crystal; symmetry; method; bulk modulus [GPa]; lab value
cubic ordered ScAs0.25P0.75; Pm-3m, cubic; DFT-PBEsol; 101; -
rock-salt NaBr; Fm-3m; DFT-PBEsol; 22; bulk modulus 20 GPa (NaCl type)
hexagonal Li2CuP; P6_3/mmc, hexagonal; DFT-PBEsol; 66; -
cubic CaZn3O4; P-43m, cubic; rigid-ion Morse (force field); 124; -
rhombohedral NaTaP2; R-3m, rhombohedral; SevenNet-l3i5 (machine-learned potential); 69; -
tetragonal TiTaRuAl; P4mm, tetragonal; DFT-PBEsol; 160; -
trigonal Zr2CP; P-3m1, trigonal; DFT-PBEsol; 176; -
AuCu3-type YSn3; -; DFT-PBEsol; 65; -
trigonal Sc2InN3; P-3m1, trigonal; DFT-PBEsol; 202; -
tetragonal ScPbSe2; P4/mmm, tetragonal; DFT-PBEsol; 66; -
fergusonite LaNbO4; C2/c, monoclinic; DFT-PBEsol; 129; bulk modulus 111 GPa (high-pressure study to 3.3 GPa)
rock-salt ScAs; -; AM05; 92; -